First-principles data

CrCaO3 (Pnma, No. 62); DFT-HSE06; largest atomic magnetic moment 1.62 μ_B; magnetisation μ0M 0.00 T; energy gain of the FM state over the most stable alternative spin configuration -27 meV per magnetic atom [observed: ordered moment = 1.2 μB (perovskite, for Cr, quoted experimental value)]
USc3N4 (I4/mmm, No. 139); DFT-r2SCAN; largest atomic magnetic moment 0.94 μ_B; magnetisation μ0M 0.00 T; magnitude of the spin polarisation P at the Fermi energy 0.00 %; energy gain of the FM state over the most stable alternative spin configuration -26 meV per magnetic atom
AuRb4O4 (I4/m, No. 87); DFT-r2SCAN (remark: the magnetic order is undecided); largest atomic magnetic moment 0.24 μ_B; magnetisation μ0M 0.06 T; energy gain of the FM state over the most stable alternative spin configuration 1 meV per magnetic atom
Zr16CuPb15O48 (P1, No. 1); DFT-r2SCAN (remark: the magnetic order is undecided); largest atomic magnetic moment 0.62 μ_B; magnetisation μ0M 0.01 T; energy gain of the FM state over the most stable alternative spin configuration 0.0 meV per magnetic atom
Al12FeMn (Amm2, No. 38); DFT-r2SCAN; largest atomic magnetic moment 1.01 μ_B; magnetisation μ0M 0.00 T; magnitude of the spin polarisation P at the Fermi energy 0.00 %
TiMnLu2O6 (P2_1/c, No. 14); r2SCAN+U; largest atomic magnetic moment 4.15 μ_B; magnetisation μ0M 0.00 T; energy gain of the FM state over the most stable alternative spin configuration -2 meV per magnetic atom
BaMn3O6 (P21/c); r2SCAN+U; largest atomic magnetic moment 3.28 μ_B; magnetisation μ0M 0.00 T; energy gain of the FM state over the most stable alternative spin configuration -28 meV per magnetic atom
ZnCoFe4O8 (R3m); DFT-r2SCAN (remark: the magnetic order is undecided); largest atomic magnetic moment 3.86 μ_B; magnetisation μ0M 1.03 T [observed: Co0.5Zn0.5Fe2O4 (alloy, Fd-3m): saturation moment per atom = 0.8286 μB (nanostructure, 4 K, VSM to 10 T)]
WBi5Ag18Se18 (P1, No. 1); r2SCAN+rVV10; largest atomic magnetic moment 1.09 μ_B; magnetisation μ0M 0.04 T
MoCr7Cs24O28 (P1, No. 1); DFT-HSE06 (remark: the magnetic order is undecided); largest atomic magnetic moment 1.49 μ_B; magnetisation μ0M 0.00 T; energy gain of the FM state over the most stable alternative spin configuration -35 meV per magnetic atom
orthorhombic MnP (Pnma, No. 62); DFT-r2SCAN; largest atomic magnetic moment 2.25 μ_B; magnetisation μ0M 0.00 T; magnitude of the spin polarisation P at the Fermi energy 0.00 %; energy gain of the FM state over the most stable alternative spin configuration -26.2 meV per magnetic atom [observed: ordered moment = 1.29 μB (for Mn, roughly, in the ferromagnetic phase), saturation moment per atom = 0.65 μB (MnP type, saturation magnetisation)]
IrSc6O12 (R-3, No. 148); DFT-r2SCAN (remark: the magnetic order is undecided); largest atomic magnetic moment 1.20 μ_B; magnetisation μ0M 0.16 T; energy gain of the FM state over the most stable alternative spin configuration -5 meV per magnetic atom
Al7Fe5Y (Imm2, No. 44); DFT-r2SCAN; largest atomic magnetic moment 2.69 μ_B; magnetisation μ0M 0.65 T; magnitude of the spin polarisation P at the Fermi energy 23 %; energy gain of the FM state over the most stable alternative spin configuration 15 meV per magnetic atom [observed: Al7Fe5Y (I4/mmm): saturation moment per atom = 0.446 μB (iron magnetization per formula unit)]
Nb4CuSr23O32 (Cm, No. 8); DFT-r2SCAN (remark: the magnetic order is undecided); largest atomic magnetic moment 0.39 μ_B; magnetisation μ0M 0.01 T; energy gain of the FM state over the most stable alternative spin configuration 0.0 meV per magnetic atom
Bi3RhMn (Cmmm, No. 65); r2SCAN+rVV10; largest atomic magnetic moment 4.21 μ_B; magnetisation μ0M 0.00 T; magnitude of the spin polarisation P at the Fermi energy 0.00 %; energy gain of the FM state over the most stable alternative spin configuration -25 meV per magnetic atom
Co3In2O8 (C2/m); DFT-r2SCAN (remark: the magnetic order is undecided); largest atomic magnetic moment 0.32 μ_B; magnetisation μ0M 0.09 T; magnitude of the spin polarisation P at the Fermi energy 100 %; energy gain of the FM state over the most stable alternative spin configuration 3 meV per magnetic atom
Magnéli phase V9O17; r2SCAN+U (remark: the magnetic order is undecided); largest atomic magnetic moment 1.36 μ_B; magnetisation μ0M 0.49 T; energy gain of the FM state over the most stable alternative spin configuration 3 meV per magnetic atom
UTl3F7 (Cm, No. 8); r2SCAN+rVV10 (remark: the magnetic order is undecided); largest atomic magnetic moment 1.64 μ_B; magnetisation μ0M 0.11 T; energy gain of the FM state over the most stable alternative spin configuration 0.0 meV per magnetic atom
perovskite VTbO3 (Pnma, No. 62); r2SCAN+rVV10 (remark: 4f moments left out); largest atomic magnetic moment 1.46 μ_B; magnetisation μ0M 0.00 T; energy gain of the FM state over the most stable alternative spin configuration -10 meV per magnetic atom [observed: ordered moment = 7.89 μB (single crystal, for Tb, 9.5 K, single-crystal neutron diffraction)]
Ta3MnFe8 (P3m1); DFT-r2SCAN; largest atomic magnetic moment 3.60 μ_B; magnetisation μ0M 1.46 T; magnitude of the spin polarisation P at the Fermi energy 19 %; energy gain of the FM state over the most stable alternative spin configuration 14 meV per magnetic atom
ZnCuBa2 (Amm2, No. 38); DFT-r2SCAN; largest atomic magnetic moment 0.03 μ_B; magnetisation μ0M 0.02 T; magnitude of the spin polarisation P at the Fermi energy 5 %
RhNi7O16 (P-3m1, No. 164); r2SCAN+U+rVV10 (remark: the magnetic order is undecided); largest atomic magnetic moment 0.57 μ_B; magnetisation μ0M 0.05 T; magnitude of the spin polarisation P at the Fermi energy 100 %; energy gain of the FM state over the most stable alternative spin configuration 0.0 meV per magnetic atom
MnLaGe2 (Cmcm, No. 63); DFT-r2SCAN; largest atomic magnetic moment 3.72 μ_B; magnetisation μ0M 0.00 T; magnitude of the spin polarisation P at the Fermi energy 0.00 %; energy gain of the FM state over the most stable alternative spin configuration -97 meV per magnetic atom
Ba7CuRu16O48 (Cm); r2SCAN+U (remark: the magnetic order is undecided); largest atomic magnetic moment 1.57 μ_B; magnetisation μ0M 0.01 T
PdNi15Mn4 (P4/mmm, No. 123); DFT-r2SCAN; largest atomic magnetic moment 3.57 μ_B; magnetisation μ0M 1.30 T; magnitude of the spin polarisation P at the Fermi energy 51 %; energy gain of the FM state over the most stable alternative spin configuration 10 meV per magnetic atom
Mn3SiO4F2 (Pnma, No. 62); r2SCAN+U; largest atomic magnetic moment 4.22 μ_B; magnetisation μ0M 0.00 T; energy gain of the FM state over the most stable alternative spin configuration -23 meV per magnetic atom
V4BaO8 (C2/m, No. 12); r2SCAN+U (remark: the magnetic order is undecided); largest atomic magnetic moment 1.42 μ_B; magnetisation μ0M 0.37 T; energy gain of the FM state over the most stable alternative spin configuration 0.0 meV per magnetic atom
WSn7Zn8Cu8Ag8Se32 (I-4, No. 82); r2SCAN+rVV10 (remark: the magnetic order is undecided); largest atomic magnetic moment 1.06 μ_B; magnetisation μ0M 0.01 T; energy gain of the FM state over the most stable alternative spin configuration 0.0 meV per magnetic atom
Bi4Ti5 (I4/m, No. 87); DFT-r2SCAN; largest atomic magnetic moment 1.13 μ_B; magnetisation μ0M 0.30 T; magnitude of the spin polarisation P at the Fermi energy 6 %; energy gain of the FM state over the most stable alternative spin configuration 7 meV per magnetic atom
Pt2Ni9Sb (P-3m1, No. 164); DFT-r2SCAN; largest atomic magnetic moment 0.69 μ_B; magnetisation μ0M 0.49 T; magnitude of the spin polarisation P at the Fermi energy 64 %; energy gain of the FM state over the most stable alternative spin configuration 34 meV per magnetic atom
TiV2O4 (Fd-3m); r2SCANh; largest atomic magnetic moment 2.12 μ_B; magnetisation μ0M 0.00 T; energy gain of the FM state over the most stable alternative spin configuration -159 meV per magnetic atom
MgMn2SnO6 (R3); r2SCAN+U; largest atomic magnetic moment 4.05 μ_B; magnetisation μ0M 0.86 T; energy gain of the FM state over the most stable alternative spin configuration 23 meV per magnetic atom